First-principles data

compound & space group & system & method & result & observed \\
\hline
La4Ir3Ga & Pmm2 & at 3 GPa & SCAN+rVV10 & DOS near E$_F$ (about ±0.2 eV) 0.568 states/eV per atom & - \\
CdPd$_7$ & Fm-3m & -1.2% biaxial strain in the (110) plane & HSE06 hybrid DFT & DOS near E$_F$ (about ±0.2 eV) 1.071 states/eV per atom; strain energy 2.915 meV atom⁻¹; mean in-plane stress σ$_∥$ (positive = tensile) -2.544 GPa & - \\
RuPtAl & Cmcm & - & DFT (PBEsol) & DOS near E$_F$ (about ±0.2 eV) 0.856 states/eV per atom & - \\
Co$_3$Mn & P4/mmm & - & MGGAC & DOS near E$_F$ (about ±0.2 eV) 0.831 states/eV per atom; near-E$_F$ spin polarization -24.75 %; largest local magnetic moment (spin contribution) 3.245 μB & Co0.75Mn0.25 (alloy, Fm-3m): ordered moment = 0.6 μB (for Co, average moment) \\